When wurtzite SiC (under biaxial strain of +2.4% in the (11-20) plane) is calculated with r2SCAN, the volume is 10.8 Å³ per atom. As measured, unstrained SiC (P63mc) has a volume of 10.34 Å³/atom (diffraction). When CdZnSnSe4 (I-4) is calculated with r²SCAN+D3(BJ), the static dielectric constant is 10.4.